Simulation summary

GW (G0W0 from PBE) predicts that AlGaO3 (#161) has a computed band-gap energy of 6.52 eV. In the lab, AlGaO3 (alloy, R-3c) shows a band gap of 6.45 eV (film, XPS energy-loss onset).
MACE-MPA-0 (machine-learned potential) predicts that ordered Sc0.5Al0.5N (#156) has an atomic volume of 12.5 Å^3/atom.
GFN1-xTB (tight binding) gives ordered Sn0.75Si0.25 (#122) an atomic volume of 20.1 Å^3/atom.
PBE+D3(BJ) predicts that In2AlGaTe4 (#156) has a mh* (harmonic average over directions) of 0.175 m_0, a VRH shear modulus G of 15.67 GPa, a modulus of elasticity (Hill average) of 38.94 GPa, a highest Gamma-point phonon wavenumber of the calculated cell of 373.9 cm⁻¹, a mixing enthalpy with respect to P-6m2 InGaTe2 and P-6m2 InAlTe2 of -3.661 meV/atom and a Voigt-Reuss-Hill Poisson ratio ν_VRH of 0.243.
PBEsol gives Si3CGe2 (#119) a near-Fermi-level density of states (DOS, window half-width ≈ 0.4 eV) of 0.076 states/eV per atom.
PBEsol gives ordered Hf0.25Zr0.75 (#187) a unit-cell parameter a of 3.180 Å, a c of 10.17 Å, a ρ_calc of 8.431 g/cm^3, a mean nearest-neighbor separation of 3.127 Å and a minimum atomic pair distance r_min of 3.118 Å.
PBE0@PBE predicts that a two-dimensional crystal of ZrPtS2Se2 (#6) (2-layer) (remark: doubtful) has an ionisation energy of 5.93 eV.
PBEsol predicts that MnFeNi2(100) surface (#119) (7.1 Å thin film) has a magnetization M of 1.96 μB/atom.
HSE06@PBE gives ordered CdS0.8Se0.2(100) surface (#44) (6.2 Å thin film) a conduction band minimum below the vacuum level of 3.92 eV.
PBE predicts that a thin (010)-oriented layer of TaWMo (slab thickness of about 14 Å, indexed in the ordered cell, Mo atoms nearest the surface replaced with Ru) has a mean nearest-neighbor separation of 2.681 Å, a thickness d from the bottommost to the topmost atom of 11.10 Å and a first-neighbor distance from a substitutional site to the film's host atoms of 2.626 Å.
PET-OMAD-S (machine-learned potential) predicts that Zr2TiN3 (#71) has a formation energy from the elements of -1.92 eV/atom.
HSE06 predicts that a (111)-oriented surface of cuprite (cuprous oxide) (9.8 Å thin film) has a conduction band minimum below the vacuum level of 3.56 eV. When Cu2O (cuprite, Pn-3m) is measured, the electron affinity is 3.3 eV (approximate).
MACE-MPA-0+D3(BJ) (machine-learned potential) predicts that ordered AgBr0.5I0.5 (#99) has an atomic volume of 28.1 Å^3/atom.
MACE-MPA-0 (machine-learned potential) predicts that Ba4S3O (#221) has an atomic volume of 31.1 Å^3/atom.
LDA (VWN) predicts that a two-dimensional crystal of CoCl2 (cobalt chloride) has a computed maximum gap around the Fermi energy of 0.937 eV and a computed HOMO-LUMO energy gap ΔEHL of 0.000 eV.
optB88-vdW predicts that a neutral iridium monovacancy (VIr) in rutile iridium oxide (24-atom supercell) has a near-Fermi-level density of states (DOS, window half-width ≈ 0.4 eV) of 0.544 states/eV per atom.